Calculated properties

According to r²SCAN+D3(BJ), red mercury(II) iodide has an average volume per atom of 41 Å³/atom. Measurements on HgI2 (P42/nmc) find a volume of 39.46 Å³/atom (diffraction).

At the PBE level, Al2GaInP3As (Pmm2) shows an average volume per atom of 23 Å³/atom.

At the MACE-MPA-0 (machine-learned potential) level, InMnNi2 (Fm-3m) shows an average volume per atom of 14 Å³/atom. In the lab, it shows a volume of 13.96 Å³/atom (diffraction).

According to LDA, In3GaTe4 (I422) has an average volume per atom of 29 Å³/atom.

At the PET-OMat-S (machine-learned potential) level, Cs3GaCl6 (Fm-3m) shows an average volume per atom of 36 Å³/atom.

According to PET-OMat-S+D3(BJ) (machine-learned potential), BiSbTe3 (C2/m) has an average volume per atom of 33 Å³/atom.

At the PBEsol level, CdPb2S2Se (P-3m1) shows an average volume per atom of 24 Å³/atom.

According to r²SCAN, wurtzite InN (P63mc) has an average volume per atom of 16 Å³/atom. As measured, InN (P63mc) has a volume of 15.39 Å³/atom (diffraction).

At the SevenNet-0 (machine-learned potential) level, Ti4N4SO (Cm) shows an average volume per atom of 17 Å³/atom.

At the PBEsol level, Ni (nickel) (Fm-3m) shows an average volume per atom of 10 Å³/atom. In the lab, it shows a volume of 10.94 Å³/atom (diffraction).

According to rev-vdW-DF2, orthorhombic germanium monosulfide (Pnma) has an average volume per atom of 21 Å³/atom. Measurements on it find a volume of 20.48 Å³/atom (diffraction).

According to PET-OMat-S (machine-learned potential), alpha-titanium has an average volume per atom of 17 Å³/atom. In the lab, it shows a volume of 17.66 Å³/atom (diffraction).

At the SevenNet-l3i5 (machine-learned potential) level, ordered Hf0.5Ti0.5O2 (P321) shows an average volume per atom of 26 Å³/atom.

At the SevenNet-0 (machine-learned potential) level, YAlO3 (yttrium orthoaluminate) (R-3c) shows an average volume per atom of 10 Å³/atom. In experiments on YAlO3 (P63/mmc), the volume is 12.34 Å³/atom (diffraction).

At the PBE level, ordered Ge0.5Si0.5O2 (Cmmm) shows an average volume per atom of 9 Å³/atom.

At the PBE+D3(BJ) level, Pt2SnSe6 (C2/m) shows an average volume per atom of 23 Å³/atom.